First-principles data

Ir3Si in No. 140 / PBEsol / elastic stiffness constant C33: 551.7 GPa / elastic stiffness constant C44: 102.1 GPa / Hill-averaged Poisson ratio: 0.332 / polycrystalline longitudinal elastic wave velocity v_l: 5.229 km/s / polycrystalline shear wave velocity: 2.624 km/s / Debye temperature derived from elastic moduli: 366.9 K
MgIn2Se4 (magnesium indium selenide) in No. 166 / rVV10 / formation enthalpy: -0.72 eV/atom
Pb4SeTe3 in No. 123, biaxially strained by +3% in the (110) plane / MACE-MPA-0 (machine-learned potential) / volume per atom: 35.9 Å³ per atom
beta-platinum(IV) oxide / HSE06 / volume per atom: 10.6 Å³ per atom
Be2CdZn2S5 in No. 160, biaxially strained by +3% in the (11-20) plane / HSE06 / calculated direct band gap: 2.801 eV / total energy per atom referenced to zero strain: 15.47 meV atom⁻¹ / average in-plane normal stress (+ tensile, − compressive): 4.278 GPa
Hf2W in No. 139 / RPA@r2SCAN / formation enthalpy: 0.17 eV/atom
Si4Ge3Sn in No. 8, biaxially strained by -3% in the (001) plane / HSE06 / total energy per atom referenced to zero strain: 19.46 meV atom⁻¹ / average in-plane normal stress (+ tensile, − compressive): -4.588 GPa
pyrite-type cadmium peroxide / r2SCAN / calculated VBM–CBM gap: 1.90 eV
Sr2RuH6 in No. 225, biaxially strained by +2% in the (001) plane / r2SCAN / minimum optical phonon frequency ω_min at the Γ point (imaginary modes negative): 126.8 cm^-1 / average high-frequency dielectric constant: 3.956 / polarization-averaged long-wavelength refractive index: 1.989 / signed birefringence (n_ε − n_ω): -0.007
Ba2ScBiO6 in No. 225 / r2SCAN+rVV10 (remark: doubtful) / direction-averaged hole mass m_h (harmonic mean): 1.172 mₑ
Pb3SnTi2O9 in No. 99 / MACE-MPA-0 (machine-learned potential) / minimum optical phonon frequency ω_min at the Γ point (imaginary modes negative): 25.92 cm^-1
W2MoGeC4 in No. 156, biaxially strained by -1% in the (11-20) plane / HSE03 / calculated VBM–CBM gap: 0.00 eV
Ti3IrGa5 in No. 189, using the Zr3IrGa5 cell parameters / r2SCAN / phonon resistivity ρ_ph perpendicular to c at T = 300 K: 169.6 μΩ·cm / phonon contribution to the c-axis resistivity at 300 K: 141.8 μΩ·cm / λ_e-ph: 0.762 / electronic mean free path at T = 300 K: 1.644 nm
Ti4RuPd in No. 123, biaxially strained by -3% in the (001) plane / PBEsol / total energy per atom referenced to zero strain: 22.03 meV atom⁻¹ / average in-plane normal stress (+ tensile, − compressive): -7.061 GPa
ScAlN2 in No. 115, P = 4.5 GPa / PET-MAD-S 1.6 (machine-learned potential) / mean κ_lat (T = 300 K): 94.52 W m-1 K-1 / in-plane (⊥ c) lattice thermal conductivity at 300 K: 107.6 W m-1 K-1 / c-axis lattice thermal conductivity at 300 K: 68.37 W m-1 K-1 / mean phonon thermal conductivity κ_ph at 300 K, excluding phonon-isotope scattering: 94.59 W m-1 K-1
KHI2 in No. 140, biaxially strained by +3% in the (001) plane / vdW-DF3-opt1 / average in-plane normal stress (+ tensile, − compressive): 0.922 GPa
MgSiN2 (magnesium silicon nitride) in No. 156 / PET-OMAD-S (machine-learned potential) / G_VRH: 83.04 GPa / VRH Young's modulus: 211.8 GPa / elastic stiffness constant C11: 290.8 GPa / elastic stiffness constant C12: 113.4 GPa / elastic stiffness constant C13: 71.17 GPa / elastic stiffness constant C33: 319.4 GPa; vs observed: MgSiN2 (Pna21): shear modulus 113 GPa (powder), Young's modulus 281 GPa (powder)
Ca3AlO in No. 221, uniaxial strain ε = +1% along [110] / HSE06 (remark: doubtful: the k-mesh, or the interpolation on it, may be too coarse) / volume per atom: 22.8 Å³ per atom
Zr2Mo in No. 12, using the Ti2Mo cell parameters / PBEsol / λ_e-ph: 1.239 / electronic mean free path at T = 300 K: 2.668 nm
beta-NiMn / LDA / density of states within about 0.4 eV of the Fermi energy: 0.902 states/eV per atom / spin polarization P close to the Fermi level: -36.21 % / maximum site-projected spin moment: 3.384 μ_B
Zn3SSe2 in P3m1 / WC / volume per atom: 21.3 Å³ per atom
ScMnPb in No. 194 / MACE-MPA-0 (machine-learned potential) / volume per atom: 20.8 Å³ per atom
Sr2ScTaO6 in No. 87 / TASK / calculated VBM–CBM gap: 4.65 eV
Mg2ZrO4 in Imma / r2SCAN (remark: without LO-TO splitting) / highest Γ-point phonon frequency: 673 cm^-1
MgPt2Al in No. 139 / PBEsol / K_0: 173 GPa
Cd2HgS2Te in P3m1 / PET-OMAD-S (machine-learned potential) / volume per atom: 27.8 Å³ per atom
ScCuOSe in No. 129 / r2SCAN (remark: without LO-TO splitting) / highest Γ-point phonon frequency: 568 cm^-1
Cu2Zn3O5 in No. 160, using the Cd2Zn3O5 cell parameters / r2SCAN / mean nearest-neighbour (NN) spacing: 2.010 Å / mean bond length between the Cu site and its 4 nearest neighbours: 2.071 Å
TaNbW4Mo2 in P-4m2 / r2SCAN+D3(BJ) / volume per atom: 16.0 Å³ per atom
Sc2TiGaO in No. 123 / r2SCAN+D3(BJ) / total magnetic moment per atom: 0.23 Bohr magnetons per atom
Cs3SO4Br in No. 215 / LDA / calculated VBM–CBM gap: 3.62 eV
Rb2InBiI6 in No. 148, -3.6% biaxial (11-20) strain at constant perpendicular cell length / HSE06 / calculated direct band gap: 0.675 eV